Simulation summary

(100)-oriented Cu2Co surface (space group I4/mmm, tetragonal), film 6.1 angstroms in thickness / r2SCAN meta-GGA (remark: doubtful: it includes the strain energy of another functional's geometry) / surface energy 2.04 J m⁻²
(10-10)-oriented WZ aluminum arsenide surface, film 6.9 angstroms in thickness / revPBE (remark: doubtful: it includes the strain energy of another functional's geometry) / surface energy 0.57 J m⁻²
aluminum phosphide (space group I-4m2, tetragonal), neutral hydrogen in an interstitial position (H_i), 32-atom supercell at -2% equibiaxial strain parallel to (001), Al-rich growth conditions / PBE+rVV10L (remark: doubtful: it includes the strain energy of another functional's geometry) / defect formation energy 2.01 eV
Al3PAsSb (space group P3m1, trigonal), neutral antimony vacancy (VSb), simulation box of 24 atoms / r2SCAN meta-GGA (remark: doubtful) / total magnetic moment per cell 1 Bohr magnetons
tricopper antimonide, (100) surface slab, thickness ≈ 9 Å, Li substituted for the outermost Cu / DFT (PBE) / calculated energy band gap 0.00 eV
molybdenum ditelluride, neutral tellurium vacancy (VTe) in a sheet, simulation box of 36 atoms / HSE06 hybrid DFT (remark: doubtful) / ionisation energy 5.25 eV
Cs2Se (space group Pnma), neutral H interstitial, 24-atom cell, Cs-rich / DFT (PBE) (remark: doubtful: it includes the strain energy of another functional's geometry) / defect formation energy 1.58 eV
vacancy-ordered double perovskite Rb2SnBr6 (space group Fm-3m), (111) surface, 6.1 Å film / PW91 / ionisation energy 6.32 eV
CoRuSi2Sb2 (space group R3m, rhombohedral) / DFT (PBEsol) / enthalpy of formation -0.13 eV/atom
In8CuCoPd2 (space group P422, tetragonal) / DFT (PBE) / N(E) within ~0.4 eV of E_F 0.535 states/eV per atom
In2SeS (space group R3m, rhombohedral), freestanding sheet, 1 monolayer / r2SCAN+D3(BJ) (remark: doubtful: it includes the strain energy of another functional's geometry) / enthalpy of formation -0.64 eV/atom
BiSb3O2S4, freestanding sheet / HSE06+D3(BJ) (remark: doubtful) / ionisation energy 5.98 eV
Sn2BiNbO6 (space group R3), sheet, 1 layer / MS2 / electron band mass 7.16 m_e
RhGe (space group Pnma), (001) surface, 9.7 Å film / rev-vdW-DF2 (remark: doubtful: it includes the strain energy of another functional's geometry) / surface energy 1.79 J m⁻²
Ga3AlSr4Si4H4 (space group P3m1, trigonal) / r2SCAN meta-GGA / cell volume per atom 18.8 Å3/atom
(010)-oriented Al2GaAsSb2 surface (space group Imm2, orthorhombic), film 19.1 angstroms in thickness / DFT (PBEsol) / EA 4.33 eV
Al5BN4P2 (space group P3m1, trigonal) / r2SCAN meta-GGA / N(E) within ~0.4 eV of E_F 0.112 states/eV per atom
(100)-oriented InPt2As surface (space group Pmn2_1, orthorhombic), film 7.4 angstroms in thickness / DFT-LDA / surface energy 1.29 J m⁻²
Ti2Cu (space group I4/mmm), (001) surface, 10.6 Å film / MACE-MPA-0 (machine-learned potential) / surface energy 2.22 J m⁻²
AlInCu (space group Amm2, orthorhombic), mercury-for-indium substitution (HgIn) (next to 9 Al, 4 Cu and 2 In), 8.33% Hg doping / PBE+D3(BJ) / N(E) within ~0.4 eV of E_F 0.338 states/eV per atom
Li2LuBiS4 (space group C2/m) / DFT (PBEsol) / smallest interatomic separation 2.661 angstrom
sodium tetrasulfide (space group I-42d, tetragonal) / HSE06@PBE / calculated direct band gap 3.076 eV
(11-20)-oriented AlGa2N3 surface (space group P3m1, trigonal), film 4.8 angstroms in thickness / SevenNet-l3i5 (machine-learned potential) / surface energy 1.89 J m⁻²
Sb2Se2Te, freestanding sheet / MS2 / EA 4.60 eV
NiFe2MnB2 (space group Fmm2, orthorhombic) / optB88-vdW / N(E) within ~0.4 eV of E_F 0.712 states/eV per atom / spin polarization P close to the Fermi level 6.35 % / maximum local spin moment 2.096 Bohr magnetons
LiBSiO4 (space group I-4, tetragonal), neutral interstitial oxygen (O_i), pure-element reservoirs, 35-atom supercell / DFT (PBEsol) / defect formation energy 2.09 eV
ReMo2 (space group Fmmm, orthorhombic) / vdW-DF-cx / calculated energy band gap 0.00 eV [experimental value: ReMo2 (phase not stated): band gap 0 eV (a metal, no gap)]
Ge5Sn7 (space group Cm, monoclinic), arsenic-for-tin substitution (AsSn) (site 2 of 7), 7.14% As doping / r2SCAN meta-GGA / N(E) within ~0.4 eV of E_F 0.185 states/eV per atom
β-GaAlO3 (space group C2/m), (100) surface, 6.0 Å film / GLLB-SC / calculated direct band gap 5.954 eV [experimental value: GaAlO3 (alloy, R-3c): band gap 6.45 eV (film, XPS energy-loss onset)]
chalcopyrite SnMgP2, neutral tin vacancy (VSn), simulation box of 32 atoms / DFT (PBE) / total magnetic moment per cell 2 Bohr magnetons / maximum local spin moment 0.183 Bohr magnetons
14H-CdI2 (space group P3m1), sheet, 3 layers / PBEsol+D3(BJ) / calculated direct band gap 2.566 eV [experimental value: CdI2 (P63mc): smallest direct gap 3.8 eV (at an unstated temperature, by optical reflectivity, on a single crystal)]
HgCd3Te4 (space group P-43m, cubic), chlorine-for-tellurium substitution (ClTe), 1 out of 16 / DFT (PBE) (remark: doubtful: it includes the strain energy of another functional's geometry) / substitution energy 0.01 eV